Task: estimate the DFT (LDA) result for IrRu₅ (P6̄m2).
Answer: density of states within about 0.2 eV of the Fermi energy 0.794 states/eV per atom

Q: What does RPBE give for alpha-Ti (P63/mmc) (at 12 GPa)?
A: The density of states within about 0.2 eV of the Fermi energy is 1.013 states/eV per atom, the free-carrier plasma energy averaged over all directions is 4.033 eV, the basal-plane Drude plasma energy ħω_p is 3.972 eV, the ħω_p,c is 4.154 eV, the directionally averaged resistivity–mean free path product is 11.19 10⁻¹⁶ Ω m² and the resistivity–mean free path product in the basal plane is 12.33 10⁻¹⁶ Ω m².
In experiments on Ti (P63/mmc) at ambient pressure, the plasma energy is 2.52 eV (Drude fit by eye to infrared optical constants).

Task: estimate the DFT (LDA) result for ordered Sn₀.₅Ge₀.₅ (F4̄3m) (under biaxial strain of +1.5% in the (001) plane).
Answer: density of states within about 0.2 eV of the Fermi energy 0.071 states/eV per atom

Q: What does LDA (VWN)+SOC give for fcc rhenium?
A: The density of states within about 0.2 eV of the Fermi energy is 0.840 states/eV per atom and the mean Fermi speed is 7.173 10⁵ m/s.

Q: What does optB88-vdW give for α-thallium?
A: The density of states within about 0.2 eV of the Fermi energy is 0.451 states/eV per atom and the mean Fermi speed is 10.36 10⁵ m/s.

Task: estimate the DFT-PBEsol result for InGaSb₂N₄ (I4̄) (lattice fixed to that of InGaAl₂N₄).
Answer: density of states within about 0.2 eV of the Fermi energy 0.421 states/eV per atom

Q: What does PW91 give for B2 ruthenium aluminide?
A: The density of states within about 0.2 eV of the Fermi energy is 0.816 states/eV per atom and the mean Fermi speed is 5.427 10⁵ m/s.

Q: What does DFT-r2SCAN give for rock-salt TaC (Fm-3m) (at 15 GPa)?
A: The density of states within about 0.2 eV of the Fermi energy is 0.289 states/eV per atom, the mean Fermi speed is 10.32 10⁵ m/s, the free-carrier plasma energy averaged over all directions is 8.679 eV and the directionally averaged resistivity–mean free path product is 6.819 10⁻¹⁶ Ω m².
In the lab, TaC (Fm-3m) at ambient pressure shows a plasma energy of 7.9 eV (fit to optical phase data).

Q: What does optB88-vdW give for CaAl₂Si₂ (P3̄m1)?
A: The density of states within about 0.2 eV of the Fermi energy is 0.118 states/eV per atom.

Q: What does DFT-PBEsol give for TiMoN (R3m)?
A: The density of states within about 0.2 eV of the Fermi energy is 0.550 states/eV per atom, the mean Fermi speed is 3.756 10⁵ m/s, the Hill-averaged shear modulus G_H is 61.72 GPa, the aggregate Young's modulus Y (VRH) is 170.8 GPa, the elastic stiffness constant C11 is 405.1 GPa and the elastic stiffness constant C12 is 133.8 GPa.

Task: estimate the DFT-r2SCAN result for PtAg (P4/mmm).
Answer: density of states within about 0.2 eV of the Fermi energy 0.536 states/eV per atom, mean Fermi speed 6.516 10⁵ m/s, Hill-averaged shear modulus G_H 44.54 GPa, aggregate Young's modulus Y (VRH) 123.0 GPa, elastic stiffness constant C11 302.6 GPa and elastic stiffness constant C12 95.98 GPa

Q: What does DFT (LDA) give for Cu₃Ni (P6̄m2)?
A: The density of states within about 0.2 eV of the Fermi energy is 0.512 states/eV per atom and the mean Fermi speed is 5.404 10⁵ m/s.

Task: estimate the DFT-PBE result for lutetium dihydride (Fm3̄m) (lattice fixed to that of LaH₂).
Answer: density of states within about 0.2 eV of the Fermi energy 0.255 states/eV per atom and mean Fermi speed 6.163 10⁵ m/s

Task: estimate the DFT-PBE result for Ti2AlC MAX phase (P63/mmc).
Answer: density of states within about 0.2 eV of the Fermi energy 0.349 states/eV per atom

Q: What does DFT-PBE give for TiAgRu₂ (I4̄m2)?
A: The density of states within about 0.2 eV of the Fermi energy is 1.119 states/eV per atom and the mean Fermi speed is 2.414 10⁵ m/s.

Q: What does r2SCAN+rVV10+SOC give for Ag₂InGe (P4/mmm)?
A: The density of states within about 0.2 eV of the Fermi energy is 0.315 states/eV per atom and the mean Fermi speed is 11.03 10⁵ m/s.

Q: What does DFT-PBE give for Zr2NbCN2 (P-3m1)?
A: The density of states within about 0.2 eV of the Fermi energy is 0.318 states/eV per atom.

Task: estimate the DFT (LDA) result for TaW₃ (Pm3̄m).
Answer: density of states within about 0.2 eV of the Fermi energy 1.374 states/eV per atom and mean Fermi speed 3.695 10⁵ m/s

Q: What does r2SCAN+D3(BJ)-ATM give for Ti₃NbN₄ (P4/mmm)?
A: The density of states within about 0.2 eV of the Fermi energy is 0.406 states/eV per atom.

Task: estimate the DFT-r2SCAN result for α-NiS (P63/mmc) (at 5 GPa).
Answer: density of states within about 0.2 eV of the Fermi energy 0.607 states/eV per atom, mean Fermi speed 3.589 10⁵ m/s, free-carrier plasma energy averaged over all directions 4.530 eV, basal-plane Drude plasma energy ħω_p 3.858 eV, ħω_p,c 5.638 eV and directionally averaged resistivity–mean free path product 11.27 10⁻¹⁶ Ω m²

Q: What does WC give for Al₃Pt (Pm3̄n)?
A: The density of states within about 0.2 eV of the Fermi energy is 0.319 states/eV per atom.

Task: estimate the DFT-PBEsol result for diamond-cubic Ge (Fd-3m) (-1.5% biaxial strain in the (001) plane).
Answer: density of states within about 0.2 eV of the Fermi energy 0.017 states/eV per atom, Hill-averaged shear modulus G_H 49.21 GPa, aggregate Young's modulus Y (VRH) 120.9 GPa, E_strain 4.406 meV atom⁻¹, average in-plane stress (tensile positive) -2.009 GPa and isotropic Poisson ratio (VRH) 0.229
In the lab, unstrained Ge (Fd-3m) shows a shear modulus of 54.8 GPa, a Young's modulus of 131.9 GPa (298 K) and a Poisson's ratio of 0.278 (close to -s12/s11, cube-axis value).

Task: estimate the DFT (LDA) result for MoP (P-6m2).
Answer: density of states within about 0.2 eV of the Fermi energy 0.372 states/eV per atom and mean Fermi speed 6.477 10⁵ m/s

Task: estimate the DFT-PBEsol result for full-Heusler TiNi₂Sn (at 6 gigapascals).
Answer: density of states within about 0.2 eV of the Fermi energy 0.628 states/eV per atom, mean Fermi speed 3.171 10⁵ m/s, Hill-averaged shear modulus G_H 48.46 GPa, aggregate Young's modulus Y (VRH) 134.6 GPa, elastic stiffness constant C11 225.5 GPa and elastic stiffness constant C12 189.4 GPa